Calculated properties

Within DFT (r2SCAN), cubic intermetallic CaPb3 in Pm-3m is found to have an atomic volume of 29.7 Å^3/atom. In the lab, CaPb3 (Pm-3m) shows a volume of 29.25 Å³/atom (diffraction).
trigonal Pd8InB (palladium indium boride) in P3m1 was studied in DFT-PBEsol, where its atomic volume equals 14.4 Å^3/atom.
Within DFT (r2SCAN), Hf4Sn2N3 in Cmcm is found to have an atomic volume of 15.6 Å^3/atom.
Within r2SCAN+rVV10, orthorhombic CaPb2O3 (calcium lead oxide) in Pnma is found to have an atomic volume of 18.8 Å^3/atom.
orthorhombic intermetallic La6Rh5 in Pnnm was studied in DFT (r2SCAN), where its atomic volume equals 27.0 Å^3/atom.
tetragonal Ti4Al2Te (titanium aluminum telluride) in P4/nmm was studied in DFT (r2SCAN), where its atomic volume equals 17.3 Å^3/atom.
ScAlO3 in R3c was studied in HSEsol, where its atomic volume equals 9.6 Å^3/atom. Experimentally, ScAlO3 (Pnma) has a volume of 9.30 Å³/atom (diffraction).
Within r2SCAN+rVV10, orthorhombic intermetallic Ta3Pd6Hg2 in Pmmn is found to have an atomic volume of 16.6 Å^3/atom.
hexagonal CsGdO2 (cesium gadolinium oxide) in P6_3/mmc was studied in hybrid DFT (HSE06), where its atomic volume equals 19.1 Å^3/atom.
hexagonal intermetallic CaNi in P6_3/mmc was studied in r2SCAN+rVV10, where its atomic volume equals 24.3 Å^3/atom.
Within DFT (r2SCAN), cubic AgReO3 (silver rhenium oxide) in F-43m is found to have an atomic volume of 13.6 Å^3/atom.
Within DFT (r2SCAN), rhombohedral YAl3C3 (yttrium aluminum carbide) in R3m is found to have an atomic volume of 12.6 Å^3/atom.
KTa8C4Se8 in P-3m1 was studied in DFT (r2SCAN), where its atomic volume equals 20.9 Å^3/atom.
cubic ZrPtGe (zirconium platinum germanide) in F-43m was studied in DFT (r2SCAN), where its atomic volume equals 19.6 Å^3/atom. In experiments on ZrPtGe (Pnma), the volume is 16.91 Å³/atom (295 K, diffraction).
Mo2ReIr in P21/m (no spin) was studied in DFT (r2SCAN), where its atomic volume equals 15.1 Å^3/atom.
orthorhombic TlAsO2 in Pbcm was studied in r2SCAN+rVV10, where its atomic volume equals 18.0 Å^3/atom.
cubic CdCm2Se4 in Fd-3m was studied in r2SCAN+rVV10, where its atomic volume equals 29.7 Å^3/atom.
rhombohedral Ti2MoSi(PO4)6 in R3 was studied in r2SCAN+U+rVV10, where its atomic volume equals 12.5 Å^3/atom.
triclinic Bi2B3Br3 in P1 (treated as non-magnetic) was studied in r2SCAN+rVV10, where its atomic volume equals 27.5 Å^3/atom.
Within DFT (r2SCAN), rhombohedral Mg8Al16O31 (magnesium aluminum oxide) in R3m is found to have an atomic volume of 9.6 Å^3/atom.
Within DFT (r2SCAN), trigonal Ca2Ta3N6 (calcium tantalum nitride) in P-31m is found to have an atomic volume of 13.3 Å^3/atom.
trigonal Zr2CI2 in P-3m1 was studied in r2SCAN+rVV10, where its atomic volume equals 22.9 Å^3/atom.
orthorhombic CsZr3ON3 in Pmn2_1 was studied in DFT (r2SCAN), where its atomic volume equals 14.4 Å^3/atom.
monoclinic Ag3Cr2O8 (silver chromium oxide) in P2_1/c was studied in DFT (r2SCAN), where its atomic volume equals 14.5 Å^3/atom.